Calculated properties

formula; symmetry; case; functional; remark; result; experiment
Au5Sn; P2/m; -; HSE06; doubtful; energy of formation -0.02 eV/atom; Au5Sn (ζ′, hcp, R32): formation enthalpy -34.8 kJ/mol
Ag2HfSe3; C2/m; at 1 GPa; PBEsol; -; hole mass (harmonic mean over directions) 0.637 m_e; -
Sc2CrMnCSi2; Cm; Cm order with 33% unlike pairs; r2SCAN; doubtful; energy of formation -0.60 eV/atom; -
antimony telluride; P-3m1; +2% uniaxial strain along [1-100]; LDA; -; computed band gap 0.19 eV; "unstrained Sb2Te3 (phase not stated): band gap 0.3 eV (thermal gap, slowly crystallized samples; zero gap also reported)"
ScAlO3; R-3; -; GW (G₀W₀@PBE); -; computed band gap 7.06 eV; -
CaAg2; Imma; +2% biaxial strain in the (001) plane; r2SCAN; doubtful: the k-mesh, or the interpolation on it, may be too coarse; density of states within about 0.2 eV of the Fermi level 0.379 states/eV per atom; -
TaCo; P4/nmm; -; PBEsol; -; energy of formation -0.11 eV/atom; -
α-carbon tetrafluoride; -; -; rev-vdW-DF2; -; volume 12.5 Å³/atom; volume 13.28 Å³/atom (diffraction)
δ′-niobium nitride; P63/mmc; +3% uniaxial strain along [11-20], other dimensions held; optB88-vdW; -; computed band gap 0.00 eV; unstrained NbN (δ, cubic, Fm-3m): band gap 0 eV (a metal, no gap)
NbV2Pb6; C222; -; revTPSS; doubtful: it includes the strain energy of another functional's geometry; energy of formation 0.44 eV/atom; -
ordered Cu4Sn0.5Ge0.5; P422; -0.5% uniaxial strain along [110]; HSE06; -; computed band gap 0.00 eV; -
C4H12F4O2Se2Sn2; P-1; +1.2% uniaxial strain along [100]; r2SCAN+D3(BJ); -; hole mass (harmonic mean over directions) 2.263 m_e; -